crystal  space group  case  theory  remark  calculated lowest direct bandgap [eV]  expt.
beta-BiI  C2/m  -  PBE+D3(BJ)  -  0.575  band gap 0.12 eV (at 316 K, by angle-resolved photoemission, on a single crystal)
GaIn₃SbP₃  R3m  -1.5% isotropic strain within the (0001) plane  HSE06  -  0.832  -
HfZrS4  P-3m1  +1.6% biaxial strain in the (0001) plane  HSEsol  -  2.130  -
GaBP₂  P-4m2  -  GW (G₀W₀@PBE)  -  1.585  -
AgCuBr2  R3m  -  PBE+D3(BJ)  -  0.376  -
2H-SiC  P63mc  started as wurtzite  LDA  -  3.910  SiC (cubic, F-43m): smallest direct gap 6.0 eV (300 K)
BiAlSc₂O₆  R3  constrained to the Sc₂TiBiO₆ lattice  PBEsol  -  2.499  -
Ag₂S  Pn-3m  -  PBE+D3  -  1.629  Ag2S (P21/c): band gap 1.1 eV
Sn₂LaKO₆  P4/mmm  -  HSE06@PBE  -  3.706  -
hexagonal LaBr₃  -  +2.4% biaxial (0001) strain at constant perpendicular cell length  HSE06  -  4.565  unstrained LaBr3 (P63/m): band gap 5.9 eV
hexagonal BN  -  uniaxial [1-100] strain of -0.8%  HSEsol  doubtful: the cell may not be fully relaxed  4.833  BN (hexagonal (layered), P63/mmc): smallest direct gap 6.42 eV (film, 300 K, photocurrent excitation spectroscopy)
Zn₈S₇Se  P3m1  uniaxial [0001] strain of +2%  PBE0@PBE  -  3.483  -
Mo₄S₃Se₄Te  P3m1  -  HSE03  -  0.863  -
Al₂Sc₄InN₇  I4mm  -  MS2  -  0.588  -
hexagonal La₂O₃  P-3m1  -4.5% isotropic strain within the (11-20) plane  GW (G₀W₀@PBE)  -  5.219  La2O3 (C-form, Ia-3): optical gap 5.6 eV (film, onset of strong absorption, UV absorption edge)
NaLiSbNbS₆  R3  uniaxial [0001] strain of +4.5%  HSE06@PBE  -  1.340  -